First-principles data

LDA predicts that Sn2PbGeSe8 in P2/m, no. 10 (+4.5% shear strain between [100] and [010]) has a density of states within about 0.4 eV of the Fermi level of 0.560 states/eV per atom.
PBEsol gives W3Ir in Pm-3n, no. 223 (on the lattice of Cr3Ir) (remark: without LO-TO splitting) a highest zone-center phonon of 410 cm-1.
r²SCAN predicts that Na4AuI2Cl in P2/m has a mean distance from the Na site to its 6 nearest neighbours of 3.075 Å.
SevenNet-0 (machine-learned potential) predicts that RbPtO6I in P312, no. 149 has a formation energy of -0.76 eV/atom.
rVV10 predicts that TaF4 in I4/mmm, no. 139 (-3% biaxial strain in the (001) plane, other dimensions held) (remark: without LO-TO splitting) has a highest zone-center phonon of 628 cm-1.
Measurements on unstrained GaSe (hexagonal layered (beta), P63/mmc) find a highest zone-centre phonon of 306.4 cm⁻¹ (single crystal, Raman scattering). PET-OMat-S+D3(BJ) (machine-learned potential) gives β-GaSe in P63/mmc (+2% biaxial strain in the (10-10) plane, other dimensions held) (remark: without LO-TO splitting) a highest zone-center phonon of 295 cm-1.
PET-OMAD-S+D3(BJ) (machine-learned potential) gives In2TeSe in P-6m2, no. 187 a lowest optical phonon at the zone centre (negative if imaginary) of 23.95 cm⁻¹.
r²SCAN predicts that CsMgSbBr6 in P312, no. 149 has a formation energy of -1.46 eV/atom.
OFR2 gives HfZrNbN3 in P63mc, no. 186 a formation energy of -1.75 eV/atom.
vdW-DF-C09 predicts that MnSnS4 in P2/m, no. 10 (+4.5% shear strain between [010] and [001]) has a magnetic moment of 0.49 μB/atom.
HSE06 gives K3VO4 in I-42m, no. 121 a theoretical band gap of 5.19 eV.
optB88-vdW gives Au2InSi3 in P-4m2, no. 115 a density of states within about 0.2 eV of the Fermi level of 0.380 states/eV per atom.
GFN1-xTB (tight binding) predicts that Al4PAs3 in Amm2, no. 38 has a lowest optical phonon at the zone centre (negative if imaginary) of 48.27 cm⁻¹.
PBEsol gives BeZnGeTe4 in I-4, no. 82 a volume of 27.6 Å³/atom.
r²SCAN gives half-Heusler YNiBi (at 8 GPa) a volume of 20.7 Å³/atom.
HSE06 gives Cd2Hg2ZnS5 in R3m, no. 160 a theoretical smallest direct gap of 1.164 eV.